ordered Zn$_{0.25}$Cd$_{0.5}$Hg$_{0.25}$Se (space group Cm)
functional: GAM
volume: 30.1 Å³/atom

delta-titanium nitride, +2.4% biaxial strain in the (111) plane
functional: DFT-PBEsol
intrinsic resistivity at 300 K: 16.8 uOhm cm
lab value: unstrained TiN (fcc, Fm-3m): resistivity 21.7 μΩ cm (293 K)

yttrium hafnate pyrochlore
functional: AM05
volume: 12.8 Å³/atom

AlIn$_{3}$Sc$_{3}$N$_{7}$ (space group R3m)
functional: DFT-PBEsol
Debye temperature Θ$_{D}$ from the average sound velocity: 657.0 K

beta-mercury sulfide (space group F$\bar{4}$3m), +3% biaxial strain in the (001) plane
functional: WC
E$_{strained}$ − E$_{unstrained}$: 5.947 meV per atom
avg. in-plane stress (+ = tension): 1.215 GPa

SrMgO2 (space group P3121)
functional: AM05
volume: 15.5 Å³/atom

Ni$_{2}$RuFeY$_{4}$ (space group I4/mmm), -1.5% biaxial strain in the (110) plane
functional: DFT-PBEsol
remark: without LO-TO splitting
highest-frequency Γ mode without LO–TO splitting: 226 1/cm

HfSnTe4 (space group P-1, #2)
functional: HSE06+D3(BJ)
computed electronic band gap: 0.00 eV

GaZn$_{2}$CuBa (space group Imm2), on the lattice of BaAgZn2Ga
functional: DFT-PBEsol
N(E) within ~0.2 eV of E$_{F}$: 0.516 states/eV per atom
direction-averaged Drude plasma frequency: 4.152 eV
direction-averaged ρλ: 18.51 10⁻¹⁶ Ω m²

zinc-blende cupric oxide, -1.2% uniaxial strain along [110]
functional: MACE-MPA-0 (machine-learned potential)
volume: 11.6 Å³/atom
lab value: unstrained CuO (C2/c): volume 9.85 Å³/atom (diffraction)

ZnNiAs (space group F$\bar{4}$3m)
functional: OFR2
volume: 14.7 Å³/atom

GaCu$_{2}$ScO$_{4}$ (space group P$\bar{3}$m1)
functional: rev-vdW-DF2
electron effective mass m*: 0.47 mₑ

Rh2Cu3 (space group I4/mmm)
functional: r2SCAN+rVV10
remark: doubtful: it includes the strain energy of another functional's geometry
ΔH$_{f}$: 0.10 eV/atom

GaSeS (space group Pmna)
functional: DFT-PBEsol
remark: doubtful: it relaxed to a cell whose proportions differ from the given one's by over 8%
electron effective mass m*: 0.45 mₑ

RhLuH$_{6}$ (space group R$\bar{3}$m)
functional: DFT-HSE06
computed min. direct gap: 2.909 eV

Al$_{2}$In$_{2}$La (space group I4/mmm)
functional: DFT (LDA)
N(E) within ~0.2 eV of E$_{F}$: 0.534 states/eV per atom

K$_{2}$RbH$_{2}$F (space group I4/mmm), +1.5% biaxial strain in the (001) plane, other dimensions held
functional: optB88-vdW
computed electronic band gap: 3.80 eV

hcp silver, +1.5% shear strain between [11-20] and [0001]
functional: PET-OMAD-S (machine-learned potential)
E$_{strained}$ − E$_{unstrained}$: 0.459 meV per atom
τ: 0.548 GPa

Sn$_{2}$F$_{3}$Cl (space group Cmcm)
functional: DFT-PBEsol
ΔH$_{f}$: -1.94 eV/atom

chalcopyrite ZnGeSb$_{2}$
functional: DFT (LDA)
G$_{H}$: 30.98 GPa
E$_{Hill}$: 78.34 GPa
elastic stiffness constant C$_{11}$: 84.63 GPa
elastic stiffness constant C$_{12}$: 41.39 GPa
elastic stiffness constant C$_{13}$: 40.72 GPa
elastic stiffness constant C$_{33}$: 83.72 GPa

AuCa$_{2}$P (space group Fm$\bar{3}$m)
functional: DFT-r2SCAN
electron effective mass m*: 0.17 mₑ

LaAgO2 (space group P63/mmc)
functional: DFT-HSE06
computed electronic band gap: 4.24 eV

tin selenide (space group P6$_{3}$mc)
functional: r2SCAN+rVV10+SOC
computed min. direct gap: 0.163 eV
lab value: SnSe (orthorhombic, Pnma): smallest direct gap 1.2 eV (300 K)

AsF3 (space group Pna21), at 1.5 GPa
functional: PET-MAD-S 1.6+D3(BJ) (machine-learned potential)
remark: without LO-TO splitting
highest-frequency Γ mode without LO–TO splitting: 688 1/cm